We ran r2SCAN meta-GGA on monoclinic gallium oxide hydroxide (P2_1/c) and found that its heat of formation is -1.69 eV/atom. In the lab, GaO(OH) (Pnma) shows a formation enthalpy of -705.1 kJ/mol (powder, from solubility measurements and heat-capacity entropy).
We ran r2SCAN+rVV10 on Sr2CuO2Cl (R-3m) and found that its heat of formation is -2.42 eV/atom.
When trigonal corrosive sublimate (P-3m1) is calculated with HSE06+D3, the heat of formation is -0.75 eV/atom. In experiments on HgCl2 (HgCl2 type, Pnma), the formation enthalpy is -55 kcal/mol (298 K).
We ran r2SCAN meta-GGA on hexagonal Zr3Mn3AlAs2 (P-62m) and found that its heat of formation is -0.78 eV/atom.
We ran DFT (PBEsol) on orthorhombic Th3Cu4Sn4 (Immm) and found that its heat of formation is -0.42 eV/atom.
We ran r2SCAN meta-GGA on rhombohedral YAgO2 (R-3m) and found that its heat of formation is -2.48 eV/atom.
When tetragonal CaCuAl9 (P4/nmm) (non-spin-polarized) is calculated with r2SCAN meta-GGA, the heat of formation is -0.07 eV/atom.
When tetragonal SmPaO4 (P4/mmm) is calculated with r2SCAN meta-GGA, the heat of formation is -3.98 eV/atom.
When orthorhombic chromium monoboride (Cmcm) is calculated with r2SCAN meta-GGA, the heat of formation is -0.41 eV/atom. When it is measured, the formation enthalpy is -75.4 kJ/mol (orthorhombic).
We ran r2SCAN meta-GGA on LaPtSi3 (I4mm) and found that its heat of formation is -0.88 eV/atom.
We ran r2SCAN meta-GGA on monoclinic Sc2Co3Si5 (C2/c) and found that its heat of formation is -0.68 eV/atom.
When monoclinic K6Gd4O9 (P2/m) is calculated with r2SCAN meta-GGA, the heat of formation is -2.60 eV/atom.